Formula  Space group  Case  measured  Functional  Result
rhombohedral ordered ZnS0.8Se0.2  #160  -  -  DFT (PBE)  unit-cell parameter a 3.892 Å; c 47.68 Å; mass density 4.255 g cm⁻³; mean nearest-neighbour distance 2.367 Å
rhombohedral indium selenide InSe  #160  at 1.5 GPa  InSe (rhombohedral, R3m) at ambient pressure: density = 5.53 g/cm³; InSe (γ-3R, R3m) at ambient pressure: a = 4, c = 24.946 Å (single crystal)  PBE+D3(BJ)  unit-cell parameter a 3.979 Å; c 24.26 Å; mass density 5.804 g cm⁻³; mean nearest-neighbour distance 2.638 Å
monoclinic ordered W0.25Mo0.75SSe  #8  -  -  PBE+D3(BJ)  unit-cell parameter a 25.51 Å; lattice parameter b 3.216 Å; c 5.560 Å; mass density 6.812 g cm⁻³; mean nearest-neighbour distance 2.440 Å; β (conventional cell) 101.8 degrees
α-CsI3Sn  #221  +1.2% uniaxial strain along [111]  unstrained CsI3Sn (α, cubic perovskite, Pm-3m): a = 6.219 Å (high-temperature phase, stable above 426 K)  r2SCAN meta-GGA  unit-cell parameter a 6.250 Å; mass density 4.302 g cm⁻³; mean nearest-neighbour distance 3.379 Å; distance from cesium to the closest atom in its first coordination shell 4.395 Å; d_max from Cs to its first coordination shell 4.443 Å; mean lateral strain ε_lat -0.435 %
rhombohedral intermetallic Al3Ni2  #166  -1% uniaxial strain along [0001]  unstrained Al3Ni2 (P-3m1): density = 4.9 g/cm³  DFT (PBE)  unit-cell parameter a 2.784 Å; c 30.64 Å; mass density 4.806 g cm⁻³; mean nearest-neighbour distance 2.494 Å; distance from aluminum to the closest atom in its first coordination shell 2.422 Å; d_max from Al to its first coordination shell 2.822 Å
monoclinic intermetallic Pt5AgCu3Al3  #10  -2% biaxial strain in the (100) plane  -  DFT (PBEsol)  unit-cell parameter a 5.656 Å; lattice parameter b 3.491 Å; c 8.570 Å; mass density 13.87 g cm⁻³; mean nearest-neighbour distance 2.593 Å; distance from silver to the closest atom in its first coordination shell 2.589 Å
Ta6AsP5  P-62m  +1% uniaxial strain along [0001]  -  DFT (PBEsol)  unit-cell parameter a 5.650 Å; c 6.813 Å; mass density 11.60 g cm⁻³; mean nearest-neighbour distance 2.519 Å; distance from phosphorus to the closest atom in its first coordination shell 2.507 Å; d_max from P to its first coordination shell 2.541 Å
Y6NiI10  P-1  +0.75% uniaxial strain along [001]  Y6NiI10 (P-1): a = 7.57 Å (single crystal, 293 K, single-crystal X-ray diffraction, on the paper's own axes)  DFT (PBEsol)  unit-cell parameter a 7.486 Å; lattice parameter b 9.412 Å; c 9.508 Å; mass density 5.112 g cm⁻³; mean nearest-neighbour distance 2.891 Å; distance from yttrium to the closest atom in its first coordination shell 2.626 Å
Rh2O3  R-3c  +1.6% biaxial strain in the (0001) plane  unstrained Rh2O3 (R-3c): a = 5.13, c = 13.85 Å (powder); unstrained Rh2O3 (hexagonal, R-3c): density = 8.2 g/cm³ (298 K)  DFT (PBE)  unit-cell parameter a 5.258 Å; c 13.75 Å; mass density 7.679 g cm⁻³; mean nearest-neighbour distance 2.064 Å; distance from oxygen to the closest atom in its first coordination shell 2.064 Å; d_max from O to its first coordination shell 2.090 Å
tetragonal copper tin zinc oxide CuSn2ZnO4  #99  at 1.5 GPa  -  r2SCAN+D3(BJ)  unit-cell parameter a 3.796 Å; c 7.615 Å; mass density 6.512 g cm⁻³; mean nearest-neighbour distance 2.030 Å; distance from oxygen to the closest atom in its first coordination shell 1.929 Å; d_max from O to its first coordination shell 2.181 Å
orthorhombic intermetallic AgInBi2  #71  -  -  DFT (PBE)  unit-cell parameter a 3.541 Å; lattice parameter b 4.676 Å; c 13.87 Å; mass density 9.267 g cm⁻³; mean nearest-neighbour distance 3.012 Å
cubic BaSnO3  Pm-3m  at 6 GPa  BaSnO3 (cubic, Pm-3m) at ambient pressure: a = 4.117 Å, density = 7.24 g/cm³ (298 K)  DFT (PBE)  unit-cell parameter a 4.126 Å; mass density 7.186 g cm⁻³; mean nearest-neighbour distance 2.234 Å; mean distance between the tin site and the 6 closest atoms 2.063 Å
NaLiSn4As4  P2/m  -0.8% biaxial strain in the (001) plane  -  r2SCAN meta-GGA  unit-cell parameter a 6.913 Å; lattice parameter b 3.966 Å; c 9.266 Å; mass density 5.404 g cm⁻³; mean nearest-neighbour distance 2.731 Å; distance from arsenic to the closest atom in its first coordination shell 2.670 Å
FePt2Ni  P4/mmm  -  a = 3.871, c = 3.635 Å (ferronickelplatinum), density = 15.39 g/cm³ (ferronickelplatinum, calculated from X-ray cell)  DFT (PBEsol)  unit-cell parameter a 3.810 Å; c 3.629 Å; mass density 15.90 g cm⁻³; mean nearest-neighbour distance 2.631 Å; distance from nickel to the closest atom in its first coordination shell 2.631 Å; d_max from Ni to its first coordination shell 2.694 Å
monoclinic nickel palladium germanide NiPd3Ge4  #6  +2.4% biaxial strain in the (001) plane  -  DFT (PBEsol)  unit-cell parameter a 5.755 Å; lattice parameter b 3.629 Å; c 5.930 Å; mass density 8.963 g cm⁻³; mean nearest-neighbour distance 2.450 Å; distance from palladium to the closest atom in its first coordination shell 2.430 Å
orthorhombic GeO6Si2  #21  +3.6% biaxial strain in the (100) plane  -  r2SCAN meta-GGA  unit-cell parameter a 4.939 Å; lattice parameter b 9.340 Å; c 5.853 Å; mass density 2.765 g cm⁻³; mean nearest-neighbour distance 1.634 Å; distance from oxygen to the closest atom in its first coordination shell 1.613 Å